Calculated properties

[HSE06] Hg₂CdTe₂Se in Imm2: calculated minimum direct energy gap = 0.31 eV, calculated band gap including spin-orbit coupling = 0.09 eV
[HSE06] Ag₂O₃ in Fdd2: calculated minimum direct energy gap = 1.96 eV
[HSE06] NaMoO₃F in P2₁/m: calculated minimum direct energy gap = 4.82 eV
[HSE06] C6H4BO2Br in C2/c: calculated minimum direct energy gap = 4.62 eV
[HSE06] Ba2P7I in P21/m: calculated minimum direct energy gap = 2.65 eV
[HSE06] NaTeF₅ in Pbcm: calculated minimum direct energy gap = 6.99 eV
[HSE06] Na₃BN₂ in P2₁/c: calculated minimum direct energy gap = 3.05 eV
[HSE06] NaTcO₄ in P2₁/c: calculated minimum direct energy gap = 4.79 eV
[HSE06] CaLaAlO4 in I4mm: calculated minimum direct energy gap = 4.93 eV
[HSE06] α-LiMgP: calculated minimum direct energy gap = 3.16 eV
[HSE06] Ga₃BN₄ in Cm: calculated minimum direct energy gap = 3.64 eV
[HSE06] AlGeS in Cmcm: calculated minimum direct energy gap = 0.90 eV
[HSE06] Cs₂B₁₂H₁₂ in Fm3̄: calculated minimum direct energy gap = 6.47 eV
[HSE06] SrCuTeF in P4/nmm: calculated minimum direct energy gap = 2.54 eV
[HSE06] Ba₂SiS₄ in Pnma: calculated minimum direct energy gap = 4.10 eV, calculated band gap including spin-orbit coupling = 4.10 eV
[HSE06] Ag₂PbP₂O₇ in P1̄: calculated minimum direct energy gap = 4.16 eV
[HSE06] Bi₂O₂(SO₃) in P1: calculated minimum direct energy gap = 3.82 eV
[HSE06] SrPbMnS₄ in Fdd2: calculated minimum direct energy gap = 1.95 eV
[HSE06] ordered Ga₀.₂Al₀.₈Sb in Imm2: calculated minimum direct energy gap = 1.85 eV, calculated band gap including spin-orbit coupling = 1.38 eV [expt.: Ga0.2Al0.8Sb (alloy, F-43m): band gap = 1.49 eV (300 K, cast ingot, p-type 8.6e17 to 2.8e18 cm-3, optical)]
[HSE06] GeSe in Cmcm: calculated minimum direct energy gap = 1.13 eV, calculated band gap including spin-orbit coupling = 0.77 eV [expt.: GeSe (Pnma): band gap = 1.08 eV (powder, optical reflectance); GeSe (orthorhombic layered, Pnma): smallest direct gap = 1.21 eV (300 K, photoreflectance)]
[HSE06] Cd₃(BO₃)₂ in Pnnm: calculated minimum direct energy gap = 3.23 eV, calculated band gap including spin-orbit coupling = 3.23 eV
[HSE06] WO3 in P4/nmm: calculated minimum direct energy gap = 1.74 eV [expt.: WO3 (P21/c): smallest direct gap = 3.5 eV (direct optical gap, photoelectrochemical)]
[HSE06] NaIrF₆ in R3̄: calculated minimum direct energy gap = 1.99 eV
[HSE06] CaNbF6 in R-3m: calculated minimum direct energy gap = 2.36 eV